Crystal  Symmetry  Case  Functional  Remark  Result  experiment
orthorhombic PdCoGeSi  Pmn21  -  PBE  -  N(E) within ~0.2 eV of E_F 0.383 states/eV per atom  -
cubic boron phosphide  F-43m  in the BAs lattice  WC  -  computed electronic band gap 1.34 eV  unstrained BP (F-43m): band gap 2.1 eV
orthorhombic Pb2GeSiO8  Cmm2  -  PBEsol  -  volume per atom 11.2 Å3/atom  -
Ga5As2Sb3  R3m  -  PBE  -  volume per atom 27.5 Å3/atom  -
rhombohedral lead mercury telluride PbHgTe2  R-3m  -  PBE  -  heat of formation -0.19 eV per atom  -
trigonal HfSi5C3Ge3  P3m1  -  PET-OMat-S (machine-learned potential)  -  volume per atom 15.3 Å3/atom  -
tetragonal intermetallic RuNiAl2  P4/mmm  (110) plane strained biaxially by +1%  PBE  -  N(E) within ~0.2 eV of E_F 0.356 states/eV per atom; Fermi velocity averaged over the Fermi surface 5.243 10⁵ m/s  -
Pb2FeNbO6  Pmm2  spins alternating (001) planes  PBEsol  -  lattice parameter a 3.923 Å; length of lattice vector b 8.040 Å; c-axis length 4.057 Å; mass per unit volume 8.554 g/cm^3; average nearest-neighbor distance 2.029 Å  PbNb0.5Fe0.5O3 (alloy, rhombohedral perovskite, R3m): density 8.47 g/cm³ (ceramic, 298 K, X-ray density, X-ray diffraction)
tetragonal iron silicide Fe2Si5  P4/mmm  -  PBEsol  -  N(E) within ~0.4 eV of E_F 0.398 states/eV per atom  -
orthorhombic CsCdF2I  Pmmm  -  PBEsol  -  computed lowest direct bandgap 2.128 eV  -
tetragonal hafnium vanadium oxide Hf3VO8  P-4m2  -  HSE06  -  largest on-site spin moment 0.877 μB  -
rhombohedral Li4Au2GePb  R3m  -  PET-OMAD-S (machine-learned potential)  -  volume per atom 16.2 Å3/atom  -
tetragonal indium gallium nitride InGa2N3  I-4m2  +2% [001] uniaxial strain  PBEsol  -  computed lowest direct bandgap 0.592 eV  -
hexagonal titanium zinc lead carbide Ti4ZnPbC2  P-6m2  -  PBEsol  -  heat of formation -0.62 eV per atom  -
monoclinic tantalum molybdenum carbide Ta5MoC6  C2/m  -  PET-OMat-S (machine-learned potential)  -  heat of formation -0.52 eV per atom  -
anatase titania  I41/amd  -  WC  -  computed electronic band gap 2.07 eV  band gap 3.2 eV (anatase)
hexagonal palladium silicide  P-62m  -  MACE-MPA-0 (machine-learned potential)  -  volume per atom 14.5 Å3/atom  volume 13.94 Å³/atom (diffraction)
rhombohedral In2BAl2As5  R3m  -  PBEsol  doubtful  N(E) within ~0.2 eV of E_F 0.035 states/eV per atom  -
monoclinic palladium nickel germanide PdNi3Ge4  Pm  +1% [010] uniaxial strain  PBE  -  volume per atom 14.5 Å3/atom  -
orthorhombic indium copper oxide InCuO  Cmme  -  PBEsol  -  mass per unit volume 6.319 g/cm^3; average nearest-neighbor distance 1.992 Å; lattice parameter a 5.945 Å; length of lattice vector b 8.502 Å; c-axis length 4.042 Å; average In-site bond length (2 nearest neighbors) 2.337 Å  -
rhombohedral magnesium cadmium mercury oxide Mg2CdHg3O6  R3  (0001) plane strained biaxially by +2%  PBEsol  -  strain perpendicular to the (0001) plane -2.093 %  -
tetragonal barium strontium zirconium oxide BaSrZr2O6  P4/mmm  (001) plane strained biaxially by +3%  PBEsol  -  total energy per atom referenced to zero strain 26.77 meV atom⁻¹; mean in-plane normal stress in the tension-positive convention 9.589 GPa  -
hexagonal magnesium germanium nitride  P-6m2  -  MS2  -  computed electronic band gap 0.00 eV  MgGeN2 (Pna21): band gap 4.28 eV (film, optical transmittance)
La2O2Se  P-3m1  -1% uniaxial strain along [0001]  PBEsol  -  orientationally averaged effective hole mass (harmonic average) 0.992 m_e; total energy per atom referenced to zero strain 0.823 meV atom⁻¹; applied uniaxial stress (σ > 0 for tension) -1.290 GPa  -